When unstrained Al (Fm-3m) is measured, the volume is 16.60 Å³/atom (diffraction). DFT-HSE06 gives Al (space group Fm-3m) (-3.6% uniaxial strain along [111]) an atomic volume of 16.1 Å³ per atom.
DFT-r2SCAN predicts that BaCaZnSe3 (space group Cmcm) has an atomic volume of 27.6 Å³ per atom.
In experiments on KF (Fm-3m), the volume is 19.11 Å³/atom (diffraction). DFT-r2SCAN predicts that carobbiite (KF) has an atomic volume of 18.8 Å³ per atom.
vdW-DF-C09 gives ZnSiS3 (space group No. 148) an atomic volume of 17.3 Å³ per atom.
AM05 gives LiAg2Si (space group No. 225) an atomic volume of 14.7 Å³ per atom.
In the lab, La2O2Se (P-3m1) at ambient pressure shows a volume of 20.44 Å³/atom (diffraction). DFT-PBEsol predicts that La2O2Se (space group No. 164) (2 GPa) has an atomic volume of 19.7 Å³ per atom.
DFT-PBEsol predicts that CaLi2In (space group No. 225) has an atomic volume of 21.4 Å³ per atom.
DFT-r2SCAN gives ZnCdAt4 (space group P2221) an atomic volume of 44.3 Å³ per atom.
DFT-r2SCAN predicts that AlGa3O6 (space group No. 7) has an atomic volume of 9.1 Å³ per atom.
optB88-vdW gives BaO3 (space group No. 41) (10 GPa) an atomic volume of 14.7 Å³ per atom.
r2SCAN+D3(BJ) gives CsAuH3 (space group No. 139) an atomic volume of 18.0 Å³ per atom.
DFT-r2SCAN gives YNiO3 (space group R-3c) an atomic volume of 10.3 Å³ per atom.
OFR2 predicts that PdAu3N (space group Pm-3m) has an atomic volume of 15.5 Å³ per atom.
DFT (LDA) gives TiSe3 (space group No. 11) an atomic volume of 20.1 Å³ per atom.
DFT-r2SCAN predicts that Mg3MoP4 (space group No. 31) (uniaxial [100] strain of -1%) has an atomic volume of 23.6 Å³ per atom.
Experimentally, unstrained PbNb2O6 (R3m) has a volume of 13.62 Å³/atom (diffraction). r2SCAN+rVV10 gives PbNb2O6 (space group No. 12) (-3% isotropic strain within the (001) plane) an atomic volume of 14.2 Å³ per atom.
DFT-HSE06 gives B4PAsSb2 (space group R3m) (-0.5% uniaxial strain along [11-20]) an atomic volume of 15.1 Å³ per atom.
SCAN gives MgPbSn2Te4 (space group No. 10) (+4.5% isotropic strain within the (001) plane) an atomic volume of 32.6 Å³ per atom.
DFT (LDA) gives Sc2ZrIn (space group P4/mmm) (+2% biaxial strain in the (001) plane) an atomic volume of 21.6 Å³ per atom.
DFT-r2SCAN predicts that Heusler MnCo2Sb (space group No. 225) has an atomic volume of 13.3 Å³ per atom.
Experiment gives Cu3SbSe4 (I-42m) a volume of 22.59 Å³/atom (diffraction). DFT-HSE06 gives permingeatite (Cu3SbSe4) an atomic volume of 22.9 Å³ per atom.
vdW-DF3-opt1 gives As4Se3 (space group R-3m) (at 6 GPa) an atomic volume of 20.4 Å³ per atom.
Measurements on ZrO (Fm-3m) find a volume of 12.33 Å³/atom (diffraction). DFT-HSE06 gives ZrO (space group No. 129) an atomic volume of 12.7 Å³ per atom.
DFT-HSE06 predicts that MgSe (space group No. 136) (1.5 GPa) has an atomic volume of 26.5 Å³ per atom.